DFT results

## InGa2Zn (Pmmm)
SevenNet-l3i5 (machine-learned potential) results
remark: doubtful: it relaxed to a cell whose proportions differ from the given one's by over 8%
mean atomic volume: 20.3 Å3/atom

## VTiN₂ (C2/m, monoclinic)
r²SCAN results
mean atomic volume: 9.0 Å3/atom

## RbC (Immm, orthorhombic)
BEEF-vdW results
mean atomic volume: 31.8 Å3/atom

## Al₃B₂P₃As₂ (R3m, rhombohedral), -0.75% biaxial strain parallel to (0001)
HSEsol results
mean atomic volume: 17.2 Å3/atom

## rock-salt BaO (Fm-3m), at 4 GPa
LDA results
mean atomic volume: 19.2 Å3/atom

## Hg3ZnSe4 (I-42m)
SevenNet-0 (machine-learned potential) results
mean atomic volume: 29.0 Å3/atom

## AgGaSSe (C2/m)
LDA results
mean atomic volume: 21.5 Å3/atom

## Ga₂Ge (C2/m, monoclinic)
PBEsol results
remark: doubtful: the cells may differ in a second way, such as a distortion that only some of them made, so their differences needn't come from the stated change
mean atomic volume: 18.1 Å3/atom

## BaSO₄ (I4₁/amd, tetragonal)
r²SCAN results
mean atomic volume: 16.1 Å3/atom
expt.: BaSO4 (Pnma): volume 14.45 Å³/atom (diffraction)

## Hg₃Mg₃Se₅Te (P3m1, trigonal)
PET-OMAD-S (machine-learned potential) results
mean atomic volume: 28.5 Å3/atom

## InRh₂Y₃ (P4/mmm, tetragonal)
PET-OMAD-S (machine-learned potential) results
mean atomic volume: 21.5 Å3/atom

## CoIrCaSi₂ (I4̄m2, tetragonal)
PET-OMat-S (machine-learned potential) results
mean atomic volume: 16.1 Å3/atom

## SnRhIrTi (I4̄m2, tetragonal)
optB86b-vdW results
mean atomic volume: 15.7 Å3/atom

## CaBiO2I (I4mm)
MACE-MPA-0 (machine-learned potential) results
mean atomic volume: 22.2 Å3/atom

## Rb2AgTeH (P4/mmm)
PBEsol results
mean atomic volume: 28.8 Å3/atom

## HfZnO₃ (R3c, rhombohedral), uniaxially strained by +1.5% along [11̄00]
r²SCAN results
mean atomic volume: 11.6 Å3/atom

## Li2GeF6 (P-31m)
SevenNet-0+D3(BJ) (machine-learned potential) results
mean atomic volume: 9.9 Å3/atom
expt.: Li2GeF6 (P321): volume 10.48 Å³/atom (diffraction)

## SrAsH (P2₁/m, monoclinic), -0.8% biaxial strain parallel to (010)
PET-OMAD-S (machine-learned potential) results
mean atomic volume: 21.1 Å3/atom

## RuHf₃N₄ (Cmmm, orthorhombic)
LDA results
remark: doubtful: it relaxed to a cell whose proportions differ from the given one's by over 8%
mean atomic volume: 10.8 Å3/atom

## Al₄CuAg₂Ir (P3m1, trigonal), uniaxially strained by +1.6% along [112̄0]
PBEsol results
mean atomic volume: 15.6 Å3/atom

## B2 PdCu (Pm-3m), -0.5% biaxial strain in the (111) plane
HISS results
mean atomic volume: 13.4 Å3/atom
expt.: unstrained PdCu (Pm-3m): volume 13.34 Å³/atom (diffraction)

## CdZn₂Ge₃As₆ (C2, monoclinic)
PET-MAD-S 1.6 (machine-learned potential) results
mean atomic volume: 23.5 Å3/atom

## Ga₆AgBa (P4/mmm, tetragonal)
optB88-vdW results
mean atomic volume: 21.7 Å3/atom

## CoTaGe (P4/nmm, tetragonal)
SevenNet-l3i5 (machine-learned potential) results
mean atomic volume: 14.4 Å3/atom